DFT results

zinc-blende GeC [F-43m], -1% biaxial strain in the (001) plane by GW (G0W0 from PBE) -> calculated band gap 2.2 eV
germanium-IV by vdW-DF -> density of states N(E) averaged over approximately E_F ± 0.2 eV 0.223 states/eV per atom, arithmetic mean of the Voigt and Reuss shear moduli 32.49 GPa, isotropic Young's modulus in the Voigt–Reuss–Hill (VRH) scheme 78.51 GPa, total energy with respect to the diamond structure 154.0 meV per atom; vs experimental value: Ge (Fd-3m): shear modulus = 53 GPa; Ge (diamond, Fd-3m): Young's modulus = 136 GPa (isotropic polycrystal average)
tetragonal K3Re2OBr10 [I4/mmm], -1% uniaxial strain along [001] by PBE (remark: doubtful: the average over energy may be far from the value at the Fermi level itself, and can even change the other way) -> density of states N(E) averaged over approximately E_F ± 0.4 eV 0.334 states/eV per atom, near-E_F spin polarization -38.19 %
tetragonal Ba2TiTaO6 [P4/mmm] by PBE+U -> density of states N(E) averaged over approximately E_F ± 0.2 eV 0.237 states/eV per atom
rhombohedral Li7TaO6 [R3] by PBEsol -> bulk modulus 99 GPa
In2SbF [P-6m2] by rev-vdW-DF2 -> V/N 25 Å³/atom
Bi2Sb2Se3Te3 [R3m], -2% biaxial strain in the (0001) plane by PBE+D3(BJ) (remark: doubtful: the gap is so narrow that the bands may be inverted) -> average electron effective mass 0.32 m0
Ba2ZrTiO6 [Pmm2] by PBE -> calculated direct gap E_g,dir 2.729 eV
tetragonal Ni6TlAlN2 [P4/mmm] by r2SCAN -> density of states N(E) averaged over approximately E_F ± 0.2 eV 0.458 states/eV per atom
cubic cesium cadmium trichloride, -3% biaxial strain in the (001) plane by r2SCAN+D3(BJ) -> V/N 28 Å³/atom; vs experimental value: unstrained CsCdCl3 (Pm-3m): volume = 28.12 Å³/atom (diffraction)
monoclinic ordered CdS0.5Se0.5 [Cm], +1% biaxial strain in the (100) plane by RPBE -> harmonic mean of the directional hole effective masses 0.286 m0
monoclinic Co2Al9 [P2_1/c] by PBE -> V/N 15 Å³/atom
hcp aluminium, -2.4% biaxial strain in the (0001) plane, other dimensions held by PBE -> nearest-neighbor distance averaged over all atoms 2.788 Å, shortest Al–X distance (X in the first shell) 2.788 Å, maximum distance from Al to its first-shell neighbors 2.850 Å
tetragonal La2NiHfO6 [P4/mmm] by PBEsol -> density of states N(E) averaged over approximately E_F ± 0.2 eV 0.178 states/eV per atom, near-E_F spin polarization 11.93 %, highest spin moment of any atom 0.422 μB
orthorhombic disilicon dinitride oxide [Cmc2_1], +4.5% shear strain between [001] and [100] by PBE -> strain energy per atom 4.550 meV per atom, shear stress component 2.662 GPa
hexagonal BaTaS3 [P6_3/mmc], on the lattice of BaVS3 by PBEsol -> density of states N(E) averaged over approximately E_F ± 0.2 eV 0.283 states/eV per atom